Calculated properties

CoNiSi [Pmc21, #26] by DFT-r2SCAN → G-modulus 99 GPa, elastic modulus 258 GPa
CaPoO3 [R3c, #161] by DFT-r2SCAN → G-modulus 14 GPa, elastic modulus 39 GPa
K2CaSnSe4 [I-42m, #121] by r2SCAN+rVV10 → G-modulus 10 GPa, elastic modulus 25 GPa
Hf9GeSi4 [I4/mcm] by DFT-r2SCAN → G-modulus 97 GPa, elastic modulus 238 GPa
RbWF6 [R-3] by DFT-r2SCAN → G-modulus 9 GPa, elastic modulus 23 GPa
W14Os3Ir15 [P21/m, #11] by DFT-r2SCAN → G-modulus 203 GPa, elastic modulus 513 GPa
CuW2N3 [P-6m2, #187] by DFT-r2SCAN → G-modulus 112 GPa, elastic modulus 300 GPa
GaTe [R-3m, #166] by r2SCAN+rVV10 → G-modulus 17 GPa, elastic modulus 43 GPa
Co13Ni16 [I-43m] by DFT-r2SCAN → G-modulus 65 GPa, elastic modulus 176 GPa
4H-ZnSe by r2SCAN+rVV10 → G-modulus 30 GPa, elastic modulus 78 GPa; vs observed: ZnSe (F-43m): shear modulus 29.1 GPa, Young's modulus 66 GPa (single crystal)
CuPt-type Ga2SbAs by r2SCAN+rVV10 → G-modulus 39 GPa, elastic modulus 97 GPa
MoSiO5 [P212121, #19] by r2SCAN+U+rVV10 → G-modulus 57 GPa, elastic modulus 127 GPa
ScNi3 [P63/mmc, #194] by DFT-r2SCAN → G-modulus 57 GPa, elastic modulus 153 GPa
Mg2CdZn2S5 [Pmm2, #25] by DFT-r2SCAN → G-modulus 25 GPa, elastic modulus 66 GPa
Tl2Cr3O12 [Pbcn, #60] by r2SCAN+U → G-modulus 19 GPa, elastic modulus 50 GPa
BaSrBiInS5 [Cmc21] by r2SCAN+rVV10 → G-modulus 24 GPa, elastic modulus 61 GPa